V₃Al in Pm-3n, No. 223, -0.75% [110] uniaxial strain by DFT (PBEsol) → frequency of the lowest Γ-point optical mode (negative values denote imaginary frequencies) 100.8 cm^-1
HfNb₂Al in P4/mmm, No. 123 by r2SCAN meta-GGA → density of states N(E) averaged over approximately EF ± 0.2 eV 0.912 states/eV per atom, average Fermi velocity 3.159 10⁵ m/s, intraband plasma frequency ωp (isotropic average) 4.020 eV, in-plane Drude plasma frequency 3.860 eV, free-carrier plasma energy in the c direction 4.322 eV, direction-averaged ρλ 11.37 10⁻¹⁶ Ω m²
TaPt2S3TeSe2 in Cm by HISS → density of states N(E) averaged over approximately EF ± 0.4 eV 0.273 states/eV per atom
BaRuIrAs₂ in I-4m2, No. 119 by rev-vdW-DF2 → volume per atom 21.4 A^3/atom
NaBaTi₂O₆ in P4/mmm, No. 123 by HSE06 hybrid DFT → volume per atom 12.0 A^3/atom
ordered Ba₀.₇₅Ca₀.₂₅Te in Cmmm, No. 65 by PET-OMAD-S (machine-learned potential) → enthalpy of formation -1.70 eV atom⁻¹
shcherbinaite (V₂O₅) by rVV10 → cell parameter a 3.564 Å, b-axis length 11.74 Å, theoretical density 3.344 g/cm³, mean nearest-neighbour (NN) spacing 1.708 Å [expt.: a = 3.562 Å (12 K, X-ray powder diffraction, on the paper's own axes), density = 3.35 g/cm³ (orthorhombic, theoretical density)]
Ga₂BP₃ in P3m1, No. 156 by revTPSS → electron band mass 0.36 m_e
FeGaSi in F-43m, No. 216, in the FeGaGe lattice by DFT (PBEsol) → frequency of the lowest Γ-point optical mode (negative values denote imaginary frequencies) 204.0 cm^-1
BaAuZnIn in R3m by r2SCAN meta-GGA → volume per atom 27.8 A^3/atom
Ta3Nb3As3Sb2P in C2, at 2 GPa by PET-MAD-S 1.6 (machine-learned potential) → frequency of the lowest Γ-point optical mode (negative values denote imaginary frequencies) 83.68 cm^-1
LaGe₂TaO₈ in I-4, No. 82 by PET-MAD-S 1.6 (machine-learned potential) → bulk modulus K 195 GPa
Sc₃Co₂PdAg₃Zn₃ in Imm2, No. 44 by r2SCAN meta-GGA → average bond length from Co to its 8 closest atoms 2.733 Å
ordered Mo₀.₂₅W₀.₇₅ in Immm, No. 71, (010) plane strained biaxially by -2% by HSE06 hybrid DFT → density of states N(E) averaged over approximately EF ± 0.2 eV 0.347 states/eV per atom, average Fermi velocity 8.807 10⁵ m/s, energy relative to the unstrained structure 24.08 meV per atom, ⟨σ∥⟩ (tension positive) -12.90 GPa
NaMoTl₂F₆ in Fm-3m, No. 225, (111) plane strained biaxially by -1% by DD-r2SCANH → largest on-site spin moment 2.015 Bohr magnetons
HfPt2Se3Te3 in P3m1 by r2SCAN meta-GGA → density of states N(E) averaged over approximately EF ± 0.2 eV 0.215 states/eV per atom